Calculated properties

According to DFT (PBEsol), trigonal MgCd4ZnS6 (No. 156) has a computed widest DOS gap near the Fermi level E_F of 1.341 eV and a computed highest occupied to lowest unoccupied eigenvalue gap of 1.341 eV.

According to HSE03, a Te-for-Cl substitution (Te_Cl) in a sheet of YLuCl6 (substitution level 1/24) has a computed widest DOS gap near the Fermi level E_F of 2.593 eV, a computed highest occupied to lowest unoccupied eigenvalue gap of 1.662 eV, a total spin magnetic moment of the cell of 1 μ_B and a maximum site-projected spin moment of 0.490 μ_B.

Experimentally, MgGeN2 (Pna21) has a band gap of 4.28 eV (film, optical transmittance). At the LAK level, a Sb-for-Ge substitution (Sb_Ge) in trigonal magnesium germanium nitride (No. 156) (1 in every 9, with +2% equibiaxial strain parallel to (0001) in the ordered crystal's frame) (remark: doubtful) shows a computed widest DOS gap near the Fermi level E_F of 0.395 eV.

According to HSE06@PBE, a neutral vacant Se site (Va_Se) (site 3 of 3) in trigonal In3GaTeSe3 (No. 156) (32-atom host supercell) has a computed widest DOS gap near the Fermi level E_F of 0.690 eV and a computed highest occupied to lowest unoccupied eigenvalue gap of 0.690 eV.